Simulation summary

Within RPA@r2SCAN, cubic bismuth tetroxide is found to have an energy relative to the rutile phase of 69.71 meV per atom.

When TiFe2Al (phase not stated) is measured, the saturation moment per atom is 0.0275 μB (4.2 K). tetragonal TiFe$_{2}$Al [P4/mmm] was studied in r2SCAN, where its magnetic moment per atom equals 0.2 Bohr magnetons per atom.

Mn2FePtPd2 [P4mm] (+3% uniaxial strain along [110]) was studied in PBEsol (remark: not the ground state), where its magnetic moment per atom equals 2.0 Bohr magnetons per atom.

SrSnHf2O6 [R3] was studied in LDA, where its electron band mass equals 1.16 m0.

Within r2SCAN, rhombohedral GaLuO$_{3}$ [R3m] (at the lattice parameters of GaInO$_{3}$) is found to have an electron band mass of 0.28 m0.

Within HSE06+D3(BJ), monoclinic C$_{6}$Cl$_{2}$Sb$_{2}$S$_{4}$ [P2$_{1}$/c] is found to have a density of states within about 0.4 eV of the Fermi energy of 0.054 states/eV per atom.

Within PBEsol, rhombohedral SrVSb$_{2}$ [R-3m] is found to have a ΔE$_{f}$ of -0.4 eV atom⁻¹.

tetragonal MnNiZn$_{6}$ [I4/mmm] (at a pressure of 3 GPa) was studied in LDA, where its magnetic moment per atom equals 0.0 Bohr magnetons per atom.

trigonal Hf$_{4}$S$_{2}$Se$_{5}$Te [P3m1] was studied in r2SCAN+D3(BJ), where its ΔE$_{f}$ equals -1.6 eV atom⁻¹.

tetragonal CuSbN$_{2}$ [I-42d] was studied in LDA (remark: doubtful: it includes the strain energy of another functional's geometry), where its ΔE$_{f}$ equals 0.3 eV atom⁻¹.

Experimentally, unstrained Al2Se3 (wurtzite, P63mc) has a band gap of 3.1 eV (298 K). orthorhombic Al$_{2}$Se$_{3}$ (aluminium selenide) [Pna2$_{1}$] (uniaxial strain ε = -0.8% along [100]) was studied in HSE06, where its calculated lowest direct bandgap equals 1.911 eV.

Measurements on MoAl5 (R-3c) find a volume of 15.47 Å³/atom (diffraction). Within r2SCAN, MoAl5 [R-3c] is found to have a cell volume per atom of 15 Å3/atom.

Nb3WSi2C6 [P3m1] was studied in LDA, where its density of states within about 0.4 eV of the Fermi energy equals 0.458 states/eV per atom.

trigonal MnRe$_{2}$O$_{8}$ (manganese(II) perrhenate) [P-3m1] (+1.5% biaxial (0001) strain at constant perpendicular cell length) was studied in OFR2 (remark: not the ground state), where its maximum site-projected spin moment equals 4.425 Bohr magnetons.

Within r2SCAN, hexagonal Ni$_{7}$Ge$_{3}$Si [P-6m2] is found to have a density of states within about 0.4 eV of the Fermi energy of 0.501 states/eV per atom.

monoclinic Sc$_{2}$In$_{2}$P$_{3}$F$_{3}$ [C2] was studied in r2SCAN, where its median optical transition energy E$_{med}$ equals 3.684 eV.

Within r2SCAN, hexagonal LiBa$_{2}$AgP$_{2}$ [P-6m2] is found to have an electron band mass of 0.45 m0.

Within OFR2, rhombohedral Hf$_{2}$TaSe$_{6}$ [R-3] (remark: doubtful: it includes the strain energy of another functional's geometry) is found to have a ΔE$_{f}$ of -1.2 eV atom⁻¹.

Experimentally, CuNbO3 (C2/m) has a volume of 13.54 Å³/atom (diffraction). Within MACE-MPA-0 (machine-learned potential), monoclinic CuNbO$_{3}$ [C2/m] is found to have a cell volume per atom of 15 Å3/atom.

monoclinic Ag$_{5}$Se$_{2}$Cl [C2/m] (+0.8% (001) biaxial strain) was studied in PBEsol (remark: doubtful: it relaxed to a cell whose proportions differ from the given one's by over 8%), where its electron band mass equals 0.22 m0.

tetragonal Cu$_{8}$Ge [I4/mmm] (-0.5% (001) biaxial strain) was studied in r2SCAN, where its density of states within about 0.2 eV of the Fermi energy equals 0.267 states/eV per atom, its energy relative to the unstrained structure equals 0.344 meV per atom and its mean in-plane stress (negative in compression) equals -0.791 GPa.

Within PBEsol+D3(BJ), tetragonal Mg$_{4}$SSe$_{2}$Te [I-42m] (remark: doubtful: it includes the strain energy of another functional's geometry) is found to have a ΔE$_{f}$ of -1.1 eV atom⁻¹.

rhombohedral Ti$_{3}$PtS$_{8}$ [R-3m] (at a pressure of 4.5 GPa) was studied in HSE12s, where its calculated bandgap energy equals 0.6 eV.

Within PBEsol, tetragonal Hf$_{2}$Ir$_{2}$Co$_{2}$GaAl [P-4m2] (-1.6% (001) biaxial strain) is found to have a cell volume per atom of 14 Å3/atom.